DFT results

DFT (LDA) run on Zr₂PbBaO₆ (Pmm2), uniaxial strain ∥ [100]: -1.2% (remark: doubtful) finished: hole effective mass m_h* harmonically averaged over directions = 1.536 mₑ
rSCAN run on SnZrBa₂O₆ (P4/mmm), uniaxial strain ∥ [100]: +0.5% finished: hole effective mass m_h* harmonically averaged over directions = 1.397 mₑ, ΔE vs. the undeformed cell = 0.239 meV/atom, uniaxial stress (+ tensile, − compressive) = 1.326 GPa
DFT (LDA) run on W₄S₃Se₅ (Pm), under +2.4% shear between [010] and [001] finished: hole effective mass m_h* harmonically averaged over directions = 0.779 mₑ, ΔE vs. the undeformed cell = 0.696 meV/atom, shear stress component = 0.490 GPa
DFT-PBEsol run on Re₂O₄Cl₅ (P1), under biaxial strain of +0.75% in the (001) plane (remark: doubtful) finished: hole effective mass m_h* harmonically averaged over directions = 5.479 mₑ
DFT (r2SCAN) run on ZnCs₃Br₅ (I4/mcm), under biaxial strain of -3% in the (001) plane (remark: doubtful) finished: hole effective mass m_h* harmonically averaged over directions = 1.978 mₑ
DFT-PBE run on SrPbHf2O6 (P4/mmm) (remark: doubtful) finished: hole effective mass m_h* harmonically averaged over directions = 1.511 mₑ
mBJ run on HZO (Pc) (remark: doubtful) finished: hole effective mass m_h* harmonically averaged over directions = 2.721 mₑ
r²SCAN+rVV10 run on MoWSe₂Te₂ (P6̄m2), under biaxial strain of +2.4% in the (0001) plane (remark: doubtful: the gap is so narrow that the bands may be inverted) finished: hole effective mass m_h* harmonically averaged over directions = 0.591 mₑ
PW91 run on nickel tungstate (P2/c) finished: hole effective mass m_h* harmonically averaged over directions = 2.357 mₑ, largest atomic spin magnetic moment = 1.552 Bohr magnetons [experimental value: ordered moment 2.25 μB (single crystal, for Ni, single-crystal neutron diffraction)]
DFT-PBE run on CuLiO (Cmme) finished: hole effective mass m_h* harmonically averaged over directions = 0.858 mₑ
DFT (LDA) run on SnTiSi₂O₈ (C2) (remark: doubtful: the cells may differ in a second way, such as a distortion that only some of them made, so their differences needn't come from the stated change) finished: hole effective mass m_h* harmonically averaged over directions = 3.623 mₑ
DFT-PBEsol run on SiGe₅N₈ (Cc), under biaxial strain of -0.8% in the (001) plane (remark: doubtful) finished: hole effective mass m_h* harmonically averaged over directions = 1.555 mₑ
DFT-PBEsol run on LaBiAl2O6 (I-42m), -0.75% uniaxial strain along [100] (remark: doubtful) finished: hole effective mass m_h* harmonically averaged over directions = 1.153 mₑ
DFT-PBEsol run on Ga₅In₂P₇ (R3m), uniaxial strain ∥ [11̄00]: +4.5% finished: hole effective mass m_h* harmonically averaged over directions = 0.202 mₑ, ΔE vs. the undeformed cell = 15.15 meV/atom, uniaxial stress (+ tensile, − compressive) = 5.047 GPa
DFT-PBE run on zinc metavanadate (C2), under biaxial strain of +2.25% in the (001) plane finished: hole effective mass m_h* harmonically averaged over directions = 2.330 mₑ
PBE+D3(BJ) run on WSSe (P6̄m2) finished: hole effective mass m_h* harmonically averaged over directions = 0.704 mₑ